trigonal Ag$_5$O$_6$Pb$_2$ (space group P$\bar{3}$1m), Cd dopant on an Ag site (3-fold site), 1 out of 10 by PBEsol → substitution energy -1.04 eV
monoclinic ordered Sn$_{0.4}$Si$_{0.2}$Ge$_{0.4}$ (space group Cm), P dopant on a Ge site (next to 1 Ge, 1 Si and 2 Sn), x_P = 25% by r2SCAN+rVV10 → density of states within about 0.4 eV of the Fermi level 0.240 states/eV per atom
monoclinic SSeZr (space group P2/m), 2D sheet, 1 layer thick by HISS → computed band gap 1.64 eV [measured: bulk SSeZr (alloy, P-3m1): band gap 1.32 eV (optical absorption)]
monoclinic CGe$_7$Si$_8$ (space group Pm), Ga dopant on a Si site (site 3 of 8), 1 out of 16 by PBEsol → density of states within about 0.4 eV of the Fermi level 0.151 states/eV per atom
(100) tetragonal CsH$_4$KPd surface (space group I$\bar{4}$m2), 6.1 Å slab by HISS+SOC → computed band gap 4.48 eV
Mg2Nb2O7 (space group C2/m), (010) surface, 13.1 Å film by r2SCAN → ionization potential 7.34 eV
cubic IrPt$_7$ (space group Fm$\bar{3}$m), neutral H in an interstitial position, calculated in a cell of 32 atoms by rMS-RPBEl → density of states within about 0.4 eV of the Fermi level 1.413 states/eV per atom
(010) orthorhombic Pb$_3$SeTe$_2$ surface (space group Pmmn), 9.5 Å slab by HSE06 → electron affinity 3.56 eV
beta-Si$_2$W, Rh dopant on a Si site, 1 out of 18 by r2SCAN+D3(BJ) → computed gap between filled and empty levels 0.000 eV
BiSbOS2 (space group P4/nmm), P substituting for S (1-fold site), 5% P by LDA (remark: doubtful) → computed widest gap near the Fermi level 0.332 eV
orthorhombic MgMnSeTe (space group Pmm2) by CAM-B3LYP → computed band gap 4.66 eV
MgVO2 (space group I41/amd), Sr substituting for Mg, 1 in 8 by SOGGA11-X → computed widest gap near the Fermi level 4.453 eV, computed gap between filled and empty levels 4.453 eV, net spin moment of the cell 0.000 μB, largest spin moment on one atom 2.642 μB
(100) tetragonal CoCuTi$_6$ surface (space group I4/mmm), 4.2 Å slab by r2SCAN+rVV10 → surface energy 2.01 J/m²
hexagonal Al$_5$Ba$_5$In (space group P$\bar{6}$m2), neutral Ba vacancy (5-fold site), calculated in a cell of 33 atoms by r2SCAN → density of states within about 0.4 eV of the Fermi level 0.657 states/eV per atom
cubic SiV$_6$W (space group Pm$\bar{3}$), neutral Si vacancy, calculated in a cell of 32 atoms by r2SCAN → mean outward shift of the defect site's first shell of neighbours 0.050 Å, largest shift of a host atom 0.059 Å
rhombohedral Au$_4$Mg$_2$ScSr (space group R$\bar{3}$m), neutral Mg on the Sc site, relative to the pure elements, supercell of 32 atoms by HSE06 (remark: doubtful: it includes the strain energy of another functional's geometry) → formation energy 0.69 eV